How well do first-principles methods describe Sr2B5O9(OH)·H2O (P1)?

Volume
- calculated, r²SCAN: 9.99 Å³/atom
- lab: 9.97 Å³/atom (296 K, diffraction)